| formula | symmetry | system | method | remark | bulk resistivity at room temperature [micro-ohm cm] | expt. |
|---|---|---|---|---|---|---|
| TaPdCu | P-6m2, No. 187 | in the unit cell of TaNiCu | r²SCAN | - | 14.6 | - |
| D019 Ni<sub>3</sub>Sn | - | - | PBEsol | - | 10.8 | resistivity = 6.5 μΩ cm (single crystal, 300 K, resistivity with current along c) |
| Ti<sub>3</sub>GaC<sub>2</sub> MAX phase | - | - | PBEsol | - | 17.4 | - |
| Ta<sub>2</sub>CO | P3m1, No. 156 | - | PBEsol | doubtful | 81.8 | - |
| BaPd<sub>2</sub>Si | R-3m, No. 166 | - | r²SCAN | - | 18.2 | - |
| Sc<sub>4</sub>HfCu | P4/mmm, No. 123 | in the unit cell of Sc<sub>4</sub>HfAg | r²SCAN | - | 111.9 | - |
| V6PtZn | Pm-3 | - | r²SCAN | doubtful | 114.7 | - |
| MgLaRh<sub>4</sub> | F-43m, No. 216 | - | PBEsol | - | 56.2 | - |
| MgNiP | P4/nmm, No. 129 | - | PBEsol | - | 20.8 | - |
| MgSc<sub>2</sub>Zr | P4/mmm, No. 123 | - | r²SCAN | - | 56.1 | - |
| NbPd<sub>2</sub> | Cmcm, No. 63 | in the unit cell of NbNi<sub>2</sub> | r²SCAN | - | 19.3 | - |
| La<sub>4</sub>O | Pm-3m, No. 221 | - | PBEsol | - | 40.4 | - |
| ordered MoAs<sub>0.5</sub>P<sub>0.5</sub> | Pmc2<sub>1</sub>, No. 26 | - | r²SCAN | - | 54.0 | - |
| Ru<sub>4</sub>Al<sub>3</sub>Si | Pmmm, No. 47 | - | PBEsol | - | 8.0 | - |
| NbW<sub>2</sub>MoC<sub>4</sub> | Cmm2, No. 35 | - | r²SCAN | - | 18.5 | - |
| VMoAs<sub>2</sub> | P-3m1, No. 164 | - | PBEsol | - | 29.1 | - |